Simulation summary

According to r²SCAN+D3(BJ), BaVPO6 [#149] has a volume of 13 Å³ per atom. When BaVPO6 (P21/c) is measured, the volume is 13.70 Å³/atom (diffraction).
At the r²SCAN+D3(BJ)-ATM level, Zr4Ta4HgAu3 [#107] shows a volume of 19 Å³ per atom.